DFT results

When the (010) surface of Hg₂Zn₂S₃Se (Cm, #8) (slab thickness = 4.0 Å) is calculated with WC, the EA is 3.33 eV.
We ran r2SCAN on the (112̄0) surface of MgPbSnSe₃ (P3m1, #156) (slab thickness = 8.3 Å) and found that its EA is 3.35 eV.
When the (100) surface of SnS (I4/m) (16.6 Å film) is calculated with MS0, the EA is 3.80 eV. As measured, SnS (orthorhombic (GeS-type, Pnma)) has an electron affinity of 3.78 eV ((100) face, photoemission plus optical absorption).
We ran r2SCAN on the (112̄0) surface of BaBePH (P3m1, #156) (slab thickness = 6.0 Å) and found that its EA is 2.31 eV.